First-principles data

When LiIrB (space group Fddd, No. 70) is calculated with DFT (PBE), the K_0 is 156 GPa. When CsBiHf2O6 (space group Pmm2, No. 25) is calculated with DFT (r2SCAN), the volume is 14.7 A^3/atom. When Cr2RuGe (space group F-43m, No. 216) is calculated with DFT (r2SCAN), the K_0 is 163 GPa. When RbCuBr3 (space group Pbcn) is calculated with DFT (r2SCAN), the calculated min. direct gap is 0.78 eV. When AgAlS2 (space group P-4m2, No. 115) is calculated with hybrid DFT (HSE06), the formation energy from the elements is -0.87 eV atom⁻¹. When Rb2SbF5 (space group Cmcm) is calculated with DFT (PBE), the formation energy from the elements is -2.62 eV atom⁻¹. We ran DFT (r2SCAN) on MnVS2 (space group P6_3mc, No. 186) and found that its maximum on-site magnetic moment is 4.24 μ_B, its J_s is 0.00 T and its lowest energy among non-FM spin configurations, referenced to FM is -182 meV per magnetic atom. We ran DFT (r2SCAN) on Ni2MnGe (space group I4/mmm, No. 139) and found that its formation energy from the elements is -0.29 eV atom⁻¹. We ran hybrid DFT (HSE06) on MgBeF4 (space group I-4, No. 82) and found that its magnetic moment per atom is 0.00 μB/atom. We ran DFT (r2SCAN) on Mn2OBr2 (space group Fddd) and found that its D_calc is 4.81 g/cm3 and its crystal binding energy relative to isolated atoms is 3.81 eV atom⁻¹. When MnCoP (space group P-62m, No. 189) is calculated with DFT (PBE), the maximum on-site magnetic moment is 2.66 μ_B, the J_s is 1.04 T, the magnitude of the spin polarisation P at the Fermi energy is 37 % and the lowest energy among non-FM spin configurations, referenced to FM is 90 meV per magnetic atom. Experiment gives MnCoP (Pnma) a net moment of 1.01 μB/atom (from the magnetisation). When Na3PrO3 (space group P6_3/mmc, No. 194) is calculated with DFT (r2SCAN), the D_calc is 3.67 g/cm3. When Zr2CoS (space group P2_1/m, No. 11) (spin polarisation off) is calculated with DFT (r2SCAN), the formation energy from the elements is -0.95 eV atom⁻¹. We ran hybrid DFT (HSE06) on K5CuAs2 (space group P6_3/mmc, No. 194) and found that its calculated band gap is 1.00 eV. We ran DFT (PBE) on Ca2NbNi3Sb3 (space group Imm2, No. 44) and found that its volume is 20.6 A^3/atom. When KCuFe2O4 (space group P-3m1, No. 164) is calculated with r2SCAN+U, the volume is 12.0 A^3/atom. We ran hybrid DFT (HSE06) on SrBC2Cl (space group Ama2, No. 40) and found that its calculated band gap is 0.63 eV. We ran r2SCAN+U on Na2BaMn(PO4)2 (space group P-3m1, No. 164) and found that its formation energy from the elements is -2.71 eV atom⁻¹. We ran r2SCAN+U on Tl4Ni7(PO4)6 (space group Cm, No. 8) and found that its calculated min. direct gap is 3.39 eV. When CuInMo2O8 (space group C2/m, No. 12) is calculated with DFT (r2SCAN), the magnetic moment per atom is 0.00 μB/atom. We ran r2SCAN+rVV10 on KVOF3 (space group Cm, No. 8) and found that its calculated band gap is 2.18 eV. When NaCaGa2Sn2 (space group P6_3/mmc, No. 194) is calculated with DFT (r2SCAN), the formation energy from the elements is -0.40 eV atom⁻¹. We ran hybrid DFT (HSE06) on Ba12Ho7AlO24 (space group R-3, No. 148) (remark: 4f levels left out) and found that its calculated band gap is 4.95 eV. We ran DFT (r2SCAN) on NeVOF2 (space group P4mm) and found that its formation energy from the elements is -2.36 eV atom⁻¹.